First-principles data

compound & symmetry & system & theory & remark & computed direct gap Eg,dir [eV] & measured \\
\hline
monoclinic GeSi3O8 & #5 & -1.5% equibiaxial strain in (001) & PBEsol & - & 4.791 & - \\
CdI2-type HfSe2 & - & - & optB88-vdW & - & 1.532 & smallest direct gap = 2.02 eV (1T, reflectivity) \\
Al4Te2SeS & P3m1 & at 2 GPa & PBE+D3(BJ) & - & 1.184 & - \\
Ca2Br3Cl & Pm & +2.4% uniaxial strain along [001], other dimensions held & HSE06@PBE & - & 5.924 & - \\
orthorhombic CaCdF4 & #65 & in the CaZnF4 lattice & PBE0 & - & 7.841 & - \\
trigonal Cd6SSe5 & #156 & - & HSE06@PBE & - & 1.332 & - \\
orthorhombic perovskite KNbO3 & - & +2% equibiaxial strain in (100) & GW (G0W0@LDA) & - & 4.804 & - \\
tetragonal Li2TaNbO6 & #107 & (001)-plane biaxial strain: +1.5%, cell clamped out of plane & PBEsol & - & 1.876 & - \\
trigonal Zn8S5Se3 & #156 & uniaxially strained by -1% along [1-100] & PBEsol & - & 1.362 & - \\
trigonal Al6PAs3Sb2 & #156 & +0.8% equibiaxial strain in (10-10) & HSE06@PBE & - & 0.915 & - \\
Cs2ZrBr3I3 & R3m & - & HSE06@PBE & - & 3.274 & - \\
orthorhombic Ta3VSe10 & #38 & under 1 GPa & SCAN & - & 0.377 & - \\
hexagonal GeSi2C3 & #186 & -2.4% equibiaxial strain in (11-20) & GFN1-xTB (tight binding) & - & 3.358 & - \\
orthorhombic K2CuSb & #63 & +1% equibiaxial strain in (001) & PBEsol & - & 1.249 & - \\
monoclinic Cd6Hg2MgZnTe10 & #6 & - & PBE0@PBE & - & 1.619 & - \\
CuAu-ordered Ga2PAs & - & +0.5% equibiaxial strain in (001) & GW (G0W0@PBE) & - & 1.241 & GaP0.5As0.5 (alloy, F-43m): smallest direct gap = 2.04 eV (polycrystal, 1e+17 carriers per cm³, 300 K, electroreflectance) \\
tetragonal RbCuTiN2 & #115 & uniaxially strained by -0.75% along [001] & PBE & - & 1.259 & - \\
rhombohedral Al2SeS & #160 & - & optB88-vdW & - & 2.311 & - \\
trigonal GaAl2P2N & #156 & - & HSE06 & - & 0.515 & - \\
monoclinic AlB2N2P & #8 & - & rVV10 & - & 1.605 & - \\
cubic K2TlGaBr6 & #225 & - & PBEsol & - & 1.905 & - \\
Ga2AsBr & R3m & +0.5% biaxial strain in the (0001) plane & PBE0@PBE & doubtful: the step to a band edge, which was taken from another method's bands, may not hold here & 2.379 & - \\
trigonal Na3BrI2 & #164 & +3% equibiaxial strain in (0001) & PBE0@PBE & - & 5.079 & - \\
rhombohedral Sb2Te3 & #166 & +1.5% equibiaxial strain in (0001) & r2SCAN+rVV10 & - & 0.173 & - \\